First-principles data

MgZnC (P4/mmm), 2 + 2 superlattice
functional: HSE06
theoretical VBM–CBM gap: 1.10 eV

TaNbN2 (Pbcm, orthorhombic), 2:2 superlattice
functional: r²SCAN
mean atomic volume: 10.6 Å³/atom

Cr3Mo3Si2 (R-3), 2 + 2 superlattice
functional: PBEsol
mean atomic volume: 12.8 Å³/atom

PdPt2NiSi2 (P3m1, trigonal)
functional: WC
DOS within ~0.4 eV of EF: 0.310 states/eV per atom

Mn4Fe2Pb3Ge3 (Pmma, orthorhombic), 2:2 superlattice
functional: PBEsol
DOS within ~0.4 eV of EF: 0.623 states/eV per atom
spin polarisation near the Fermi level: -19.04 %
maximum spin magnetic moment on a single atom: 2.270 Bohr magnetons

Pt2Cu3Ag3 (R-3m, rhombohedral), 2:2 superlattice
functional: vdW-DF2
DOS within ~0.4 eV of EF: 0.351 states/eV per atom

TaVSi4 (P4/mmm, tetragonal), 1:1 superlattice
functional: PBEsol
mean atomic volume: 13.5 Å³/atom

YSiGe (P2/c), 2 + 2 superlattice
functional: PBEsol
mean atomic volume: 19.9 Å³/atom

TaNb2WGa2 (P4mm, tetragonal), 2:2 superlattice
functional: r²SCAN
DOS within ~0.4 eV of EF: 0.617 states/eV per atom

antiperovskite Sr3SnO (Pm-3m)
functional: r²SCAN
formation energy: -1.70 eV per atom

germanium phosphide, two-dimensional crystal
functional: HSE06+D3
conduction band minimum below the vacuum level: 4.11 eV

BaCaPb (Pnma, orthorhombic)
functional: MS2
remark: doubtful: it includes the strain energy of another functional's geometry
formation energy: -0.61 eV per atom

Ta2NiRh (Pmm2, orthorhombic), 3:3 superlattice
functional: PBEsol
DOS within ~0.4 eV of EF: 0.958 states/eV per atom

SrZrAs2 (P6_3/mmc, hexagonal)
functional: SevenNet-0 (machine-learned potential)
mean atomic volume: 25.3 Å³/atom

Y2C3N6 (C2/m, monoclinic)
functional: PET-OMAD-S (machine-learned potential)
K0: 105 GPa

Ta2RhAuCo2Cd2 (P-4m2, tetragonal), 1:1 superlattice
functional: PBEsol
DOS within ~0.4 eV of EF: 0.642 states/eV per atom
spin polarisation near the Fermi level: -2.07 %
maximum spin magnetic moment on a single atom: 0.913 Bohr magnetons

PdNi3 (P6_3/mmc, hexagonal)
functional: PBEsol
net spin moment: 0.57 μB/atom
expt.: Ni0.75Pd0.25 (alloy, Fm-3m): saturation moment per atom = 0.59 μB

GdScCu4 (Pmna), 2 + 2 superlattice
functional: r²SCAN
mean atomic volume: 16.6 Å³/atom

tantalum(IV) sulfide, two-dimensional crystal, 180°-twisted bilayer, S-on-S stacking
functional: LDA (VWN)
DOS within ~0.2 eV of EF: 0.792 states/eV per atom

SnGeTe2, two-dimensional crystal
functional: vdW-DF2
remark: doubtful
IP: 4.86 eV

Ba2CPNBr2 (Cm, monoclinic)
functional: evGW0@r2SCAN
median of the energy distribution of optical transitions: 9.299 eV

Ti2ZnCdMg4 (P4/mmm, tetragonal), 1:1 superlattice
functional: HSE06
remark: not the ground state
net spin moment: 0.51 μB/atom

Zr4Mn3Rh (P4/mmm, tetragonal)
functional: r²SCAN
remark: doubtful: two programs disagree under PBEsol
refractive index at 589 nm: 2.374
imaginary part of the refractive index at 589 nm: 2.565

Rb2Sn2AsBi (P3m1, trigonal)
functional: HSE12s
photon energy at which the absorption coefficient reaches 10 μm⁻¹: 1.596 eV
589 nm reflectivity: 35.82 %
refractive index at 589 nm: 3.769
imaginary part of the refractive index at 589 nm: 0.864
refractive index at 193 nm: 0.652
imaginary part of the refractive index at 193 nm: 1.573